Computed values

## tetragonal Li2PbTa2O7 in I4/mmm, #139
PBE0@PBE results
computed band gap: 4.52 eV

## RuMoS5 in I4mm
PET-OMat-S (machine-learned potential) results
E_f: 0.13 eV/atom

## Co5Pd3Pb2Ge2 in Pmm2, at 4.5 GPa
DFT (r2SCAN) results
near-Fermi-level density of states (DOS, window half-width ≈ 0.4 eV): 0.600 states/eV per atom
spin polarization near EF: -40.43 %
maximum spin magnetic moment on a single atom: 1.671 μB

## orthorhombic Si5C4Ge in Imm2, #44
DFT (PBEsol) results
near-Fermi-level density of states (DOS, window half-width ≈ 0.2 eV): 0.092 states/eV per atom

## monoclinic Ga3Al3N5As in Cm, #8
PET-OMAD-S (machine-learned potential) results
remark: without LO-TO splitting
highest phonon wavenumber at q = 0 (without LO–TO splitting): 753 cm-1

## orthorhombic MnSe in Pmc21, #26, -3% strain along [100], no Poisson relaxation
DFT (PBE) results
maximum spin magnetic moment on a single atom: 4.370 μB

## cubic PtNiSi in F-43m, #216, (110) biaxial strain, ε = +1.5%
DFT (PBE) results
near-Fermi-level density of states (DOS, window half-width ≈ 0.2 eV): 0.497 states/eV per atom
⟨vF⟩: 5.735 10⁵ m/s

## β-Si3N4 in P63/m, #176, -1% uniaxial deformation along [1-100]
CHGNet 0.3.0 (machine-learned potential) results
volume: 10.6 Å^3/atom
experimental value: unstrained Si3N4 (P63/m): volume = 10.39 Å³/atom (150 K, diffraction)